When a neutral As vacancy in Cs4Au2AsBi (space group Amm2) (32-atom cell) is calculated with DFT-PBEsol (remark: doubtful: the moment doesn't fit the electron count, so bands are partly filled on this k-mesh), the calculated maximum bandgap in the neighbourhood of the Fermi energy is 0.798 eV and the calculated energy gap between occupied and unoccupied states is 0.000 eV.
As measured, undoped SnS (Pnma) has a band gap of 1.06 eV (single crystal, XPS and inverse photoemission). When Be substituting for Sn in alpha-SnS (space group Pnma) (1 in 16) is calculated with r2SCAN+rVV10, the calculated maximum bandgap in the neighbourhood of the Fermi energy is 1.041 eV and the calculated energy gap between occupied and unoccupied states is 1.041 eV.
When a Bi-on-Si substitution in InSiTe₃ (space group P-31m) (1 in 6) is calculated with HSE06+D3(BJ), the calculated maximum bandgap in the neighbourhood of the Fermi energy is 0.227 eV and the calculated energy gap between occupied and unoccupied states is 0.000 eV.
Measurements on AgInTe2 (chalcopyrite, I-42d) find a band gap of 0.96 eV. When AgInTe₂ (space group P-4m2) is calculated with DFT-HSE06, the calculated maximum bandgap in the neighbourhood of the Fermi energy is 0.725 eV and the calculated energy gap between occupied and unoccupied states is 0.725 eV.
In the lab, undoped CaMoO4 (tetragonal scheelite, I41/a) shows a band gap of 4.5 eV (single crystal, optical absorption). We ran DFT-r2SCAN on a neutral Ca monovacancy in CaMoO₄ (space group I4₁/amd) (48-atom cell) and found that its calculated maximum bandgap in the neighbourhood of the Fermi energy is 4.032 eV and its calculated energy gap between occupied and unoccupied states is 0.048 eV.
When Li2ZnSnS4 (Pc) is measured, the band gap is 2.87 eV (powder, diffuse reflectance). We ran B1WC on wurtz-kesterite Li₂ZnSnS₄ and found that its calculated maximum bandgap in the neighbourhood of the Fermi energy is 3.379 eV and its calculated energy gap between occupied and unoccupied states is 3.379 eV.
We ran DD-RSH-CAM on β1-K₂ThF₆ and found that its calculated maximum bandgap in the neighbourhood of the Fermi energy is 13.06 eV and its calculated energy gap between occupied and unoccupied states is 13.06 eV.
When AsSe₂ (space group C2/m) is calculated with GW (G0W0 from r2SCAN), the calculated maximum bandgap in the neighbourhood of the Fermi energy is 0.920 eV and the calculated energy gap between occupied and unoccupied states is 0.920 eV.
We ran DFT-PBEsol on SnSi₅C₆ (space group P-4m2) and found that its calculated maximum bandgap in the neighbourhood of the Fermi energy is 1.028 eV and its calculated energy gap between occupied and unoccupied states is 1.028 eV.
When LaZnSbO (space group R-3m) is calculated with SOGGA11-X, the calculated maximum bandgap in the neighbourhood of the Fermi energy is 2.253 eV and the calculated energy gap between occupied and unoccupied states is 2.253 eV.
We ran r2SCAN+D3(BJ)-ATM on a Ta-on-Mo substitution (site 3 of 3) in a sheet of W₂Mo₃Se₁₀ (16.7% Ta) and found that its calculated maximum bandgap in the neighbourhood of the Fermi energy is 1.475 eV and its calculated energy gap between occupied and unoccupied states is 0.000 eV.
We ran r2SCAN+D3(BJ)-ATM on Si substituting for B in AlBAs2 (space group P-4m2) (1 in 8) and found that its calculated maximum bandgap in the neighbourhood of the Fermi energy is 0.669 eV and its calculated energy gap between occupied and unoccupied states is 0.000 eV.
When a Ca-on-La substitution in LaMnF₅ (space group C2/c) (1 in 4) is calculated with DD-PBE0 (remark: not the ground state), the calculated maximum bandgap in the neighbourhood of the Fermi energy is 5.453 eV, the calculated energy gap between occupied and unoccupied states is 1.213 eV, the cell spin magnetic moment is 19 μB and the largest on-site spin moment is 4.302 μB.
When a neutral Al vacancy in AuAlS2 (space group P2/c) (32-atom cell) is calculated with DFT-PBEsol, the calculated maximum bandgap in the neighbourhood of the Fermi energy is 0.706 eV and the calculated energy gap between occupied and unoccupied states is 0.000 eV.
When a neutral N monovacancy (site 2 of 6) in AlB₂N₃ (space group Pm) (48-atom cell) is calculated with MGGAC, the calculated maximum bandgap in the neighbourhood of the Fermi energy is 1.811 eV and the calculated energy gap between occupied and unoccupied states is 1.019 eV.
We ran DFT-HSE06 on a Dy-on-Lu substitution in monoclinic fergusonite LuNbO₄ (25% Dy) (remark: doubtful) and found that its calculated maximum bandgap in the neighbourhood of the Fermi energy is 5.136 eV.